Simulation summary

Crystal; Space group; measured; Theory; Remark; Result
Li2ReRu2Ir3; P-6m2; -; phonons alone in r2SCAN, at 300 K; -; r2SCAN electron mean free path at 300 K 4.6 nm
Bi1 Br1 Cd1 O2; I4mm, No. 107; Bi1 Br1 Cd1 O2 (alloy, I4/mmm): band gap = 2.76 eV (nanostructure, diffuse reflectance); HSE06 hybrid DFT; -; calculated band gap Eg 2.65 eV
Al1 Au1 Se2; R-3m, No. 166; -; r2SCAN+rVV10; -; "pressure coefficient of the mean refractive index 11.69 10⁻³ per GPa; maximum M2 (longitudinal acoustic mode) 17.72 10⁻¹⁵ s³/kg; max. Brillouin FOM (n⁷p²/ρv) 722.3 10⁻⁹ m² s/kg"
NaZnP; P4/nmm; -; r2SCAN meta-GGA; -; r2SCAN electronic dielectric constant 7.86
Ag2 F4 Zn1; I4/mmm, No. 139; -; r2SCAN meta-GGA; without LO-TO splitting; top zone-centre optical mode 485 cm-1
Br2 In1 O1 Sc1; Pmmn, No. 59; -; r2SCAN+rVV10; -; calculated band gap Eg 1.18 eV
Be2 P2 Se6; R-3, No. 148; -; r2SCAN+rVV10; -; "minimum interband spacing to the next-higher band over near-edge electron states 0.27 eV; smallest energy separation to the next band among states near the valence band maximum 0.47 eV; average in-plane mh* 0.38 m0"
B3 Cd5 I1 O9; Cm, No. 8; -; r2SCAN meta-GGA; -; E_f -1.76 eV per atom